DFT results

1. omeiite (As2Os) [Pnnm]: RPBE atomic volume 18.1 Å3/atom [lab value: volume = 16.82 Å³/atom (diffraction)]